{"compound": "WTaGeSi3", "space_group": "Cm", "method": "MS2", "density of electronic states g(E) within roughly 0.4 eV on either side of the Fermi level [states/eV per atom]": 0.239}
{"compound": "HfSiO4", "space_group": "P21/c", "method": "PBE", "hole effective mass (harmonic mean over directions) [m_0]": 2.177}
{"compound": "MgCdS2", "space_group": "I-42d", "method": "PBEsol", "density [g/cm3]": 3.533, "avg. NN distance rNN [Å]": 2.464, "lattice constant a [Å]": 5.727, "length of lattice vector c [Å]": 11.51, "S–neighbour distance averaged over the 4 closest atoms [Å]": 2.485}
{"compound": "cadmium zinc selenide Cd2ZnSe3", "space_group": "P3m1", "expt.": "Cd2ZnSe3 (alloy, P63mc): band gap = 1.99 eV (295 K, photoluminescence)", "method": "HSE03", "calculated band gap Eg [eV]": 1.48}